DFT results

Within DFT (PBE), Al-site Cd (site 1 of 5) in Al10WNb in P312 (2.5% Cd doping) (remark: doubtful) is found to have a density of states within about 0.4 eV of the Fermi energy of 0.346 states/eV per atom.
Within DFT (PBE), W2GeSi3 in Amm2 is found to have an enthalpy of formation of -0.21 eV per atom.
Within DFT (PBEsol), a neutral Co-on-Al antisite defect (site 1 of 2) in Al4NiPt2Co in Amm2 (32-atom supercell, +1.5% in-plane biaxial strain, (001)-oriented in the ordered crystal's frame) is found to have an average nearest-neighbor outward relaxation at the defect site of -0.009 Å and a greatest distance moved by any host atom of 0.115 Å.
Within PET-OMat-S+D3(BJ) (machine-learned potential), CdAs2 in I4122 is found to have an enthalpy of formation of 0.01 eV per atom. Measurements on it find a formation enthalpy of -4.2 kcal/mol (298 K).
The (100) surface of In4AlP2As3 in I-4m2 (6.3 Å film) was studied in DFT (PBEsol), where its surface energy equals 0.69 J m⁻².
Within PBE+D3(BJ), a 2D form of 3R-WS2 in R3m (3-layer) is found to have a calculated E_gap of 1.15 eV. When WS2 (R3m) is measured, the optical gap is 1.95 eV (film, 1 layer, 295 K, micro-photoluminescence peak).
YKS2(11-20) surface in R-3m (6.1 Å thick layer) was studied in DFT (PBEsol) (remark: doubtful: it includes the strain energy of another functional's geometry), where its surface energy equals 0.82 J m⁻².
Ti2Mg4SiGeO12 in R3 was studied in SevenNet-l3i5+D3(BJ) (machine-learned potential), where its atomic volume equals 9.8 A^3/atom.
Within MACE-MPA-0+D3(BJ) (machine-learned potential), InSb3Se3Te3 in Cm is found to have an enthalpy of formation of -0.25 eV per atom.
WRbKCl6 in F-43m was studied in DFT (PBEsol) (remark: doubtful: the cell and its end members may not have kept one structure), where its mixing energy relative to Rb2WCl6 and K2WCl6 in the Fm-3m structure equals 0.764 meV per atom.
In3PAsSb(010) surface in Cm (8.7 Å thick layer) was studied in DFT-LDA, where its ionisation energy equals 5.02 eV.
Within DFT (PBEsol), Se-site Bi in a sheet of WSSe (14.3% Bi doping) is found to have a calculated largest spacing between adjacent energy levels near the Fermi level of 1.428 eV and a calculated E_gap (HOMO-LUMO) of 0.000 eV.
Within DFT (PBEsol), N substituting for O (5-fold site) in Sr2CuTeO6 in I4/m (3.33% N) (remark: doubtful: the moment doesn't fit the electron count, so bands are partly filled on this k-mesh) is found to have a calculated largest spacing between adjacent energy levels near the Fermi level of 0.532 eV and a calculated E_gap (HOMO-LUMO) of 0.000 eV.
Zr substituting for Hf (site 1 of 3) in Hf3TaNb2N6 in P3m1 (1 in 12) was studied in r2SCAN meta-GGA, where its substitution energy equals 0.01 eV.
Within PET-OMat-S (machine-learned potential), SnPbSSe(11-20) surface in R3m (8.4 Å thick layer) is found to have a surface energy of 0.17 J m⁻².
Within DFT (PBEsol), AlInN2 in P-4m2 is found to have a Debye temperature Θ_D from the average sound velocity of 536.0 K.